Calculated properties

| formula | space group | system | functional | remark | result | observed |
|---|---|---|---|---|---|---|
| HLi2PPb | Cmcm | - | PBEsol | - | density of states within about 0.4 eV of the Fermi level 0.167 states/eV per atom | - |
| aluminum nitride (AlN) | - | - | HSE06 | - | volume 10.4 Å³ per atom | volume 10.43 Å³/atom (diffraction) |
| ZrHf2Se | Cmcm | - | HSE06 | - | formation energy -0.71 eV per atom | - |
| Hf4GaGe | P4/mbm | 2 + 2 superlattice | PET-MAD-S 1.6 (machine-learned potential) | - | shear modulus (Hill average) 73.98 GPa; Young's modulus (Hill average) 181.7 GPa; Poisson's ratio (Hill average) 0.228; longitudinal speed of sound in a polycrystal 4.136 km/s; transverse speed of sound in a polycrystal 2.455 km/s; elastic Debye temperature 301.7 K | - |
| Ti2Ni2SiGe | P21/m | 2 + 2 superlattice | LDA | doubtful: it includes the strain energy of another functional's geometry | formation energy -0.83 eV per atom | - |
| AlFe2GaHf2Ir2 | P-4m2 | 2 + 2 superlattice | r2SCAN | - | volume 14.5 Å³ per atom | - |
| titanium nitride (TiN) | - | - | v2-sregTM | - | density of states within about 0.4 eV of the Fermi level 0.421 states/eV per atom | - |
| AuCa2N | Cmcm | - | r2SCAN | - | density 6.111 g/cm³; mean distance to the nearest neighbour 2.522 Å; lattice constant a 3.548 Å; lattice constant b 18.12 Å; lattice constant c 4.923 Å; mean distance from Au to its 2 nearest neighbours 2.867 Å | a = 3.581, b = 18.064, c = 4.919 Å (diffraction, on the paper's own axes) |
| pyrite iridium oxide | - | - | SevenNet-l3i5 (machine-learned potential) | - | volume 10.0 Å³ per atom | IrO2 (P42/mnm): volume 10.68 Å³/atom (diffraction) |
| NaPoSSe | I-4m2 | 1 + 1 superlattice | PET-MAD-S 1.6 (machine-learned potential) | - | formation energy -0.61 eV per atom | - |
| MnO2Se2Sr2Zn | P3m1 | - | N12-SX | doubtful: the result may have an error that comes from the set-up or the analysis | onset of strong absorption (10 per μm) 4.314 eV | - |
| 1T-vanadium ditelluride | - | - | LDA (VWN) | - | density of states within about 0.4 eV of the Fermi level 0.847 states/eV per atom; spin polarisation near the Fermi level 9.60 %; largest spin moment on one atom 0.490 μB | - |
| FeRuAlP | Pmm2 | 2 + 2 superlattice | SevenNet-l3i5 (machine-learned potential) | - | formation energy -0.33 eV per atom | - |
| AgAu4Sr | P-6m2 | - | PBEsol | - | formation energy -0.41 eV per atom | - |
| Pb3SnS4 | Pmm2 | - | r2SCAN | - | volume 26.5 Å³ per atom | - |
| InSb2Se | - | atomically thin sheet, two layers, turned 180°, Sb over Se | rVV10 | doubtful | binding energy of the two layers 0.430 J/m² | - |
| CuMnNaSeTe | P3m1 | 1 + 1 superlattice | HSE06 | - | density 4.857 g/cm³; mean distance to the nearest neighbour 2.734 Å; lattice constant a 4.287 Å; lattice constant c 7.477 Å; mean distance from Te to its 4 nearest neighbours 2.648 Å; mean distance from Se to its 4 nearest neighbours 2.633 Å | - |
| Ti3Te | Cmcm | - | r2SCAN+SOC | - | density of states within about 0.4 eV of the Fermi level 0.892 states/eV per atom | - |
| AgBa2CuSb2 | P-6m2 | 1 + 1 superlattice | SOGGA | - | shear modulus (Hill average) 29.93 GPa; Young's modulus (Hill average) 74.59 GPa; highest zone-centre vibration of the computed cell 174.9 cm⁻¹; Poisson's ratio (Hill average) 0.246; longitudinal speed of sound in a polycrystal 3.667 km/s; transverse speed of sound in a polycrystal 2.128 km/s | - |
| At2Pb | - | atomically thin sheet, two layers, turned 180°, At over At | r2SCAN+rVV10+SOC | - | ionization potential 5.23 eV | - |
| rutile-type CaBr2 | P42/mnm | - | WC | - | calculated band gap 4.33 eV | - |
| Ca2CdS2Se2Zn | Pmm2 | 1 + 1 superlattice | PBEsol | - | mean electron effective mass 0.22 electron masses | - |
| Ba3Ca4Si4Sr | Pm | - | r2SCAN | - | mean distance from Si to its 9 nearest neighbours 3.366 Å | - |
| Al2S2Te | I41md | - | PBEsol | - | transverse speed of sound in a polycrystal 2.474 km/s; elastic Debye temperature 279.0 K | - |
| BaCo2Ga4Mg2Sr | P4/mmm | 1 + 1 superlattice | SOGGA | - | formation energy -0.27 eV per atom | - |
| SeSn3 | Pmm2 | - | PBEsol+D3(BJ)+SOC | - | density of states within about 0.4 eV of the Fermi level 0.446 states/eV per atom | - |
| O4SnZr | P-421m | 2 + 2 superlattice | PBEsol | - | hole mass (harmonic mean over directions) 1.744 m_e | - |
| Ga2SbY | P4/mmm | - | r2SCAN | - | calculated band gap 0.00 eV | - |
| Y2AlSn2 | Immm | - | HISS | - | calculated band gap 0.00 eV | - |
| HfSSe | - | sheet, two layers, turned 180°, Se over Hf | LDA | - | ionization potential 5.79 eV | - |
| nickel(II) telluride (NiTe) | - | atomically thin sheet, two layers, turned 180°, Te over a deeper Te | r2SCAN | - | work function 4.74 eV | - |
| chalcopyrite CuGaSe2 | I-42d | - | HSE12 | - | calculated band gap 1.74 eV | band gap 1.67 eV (chalcopyrite) |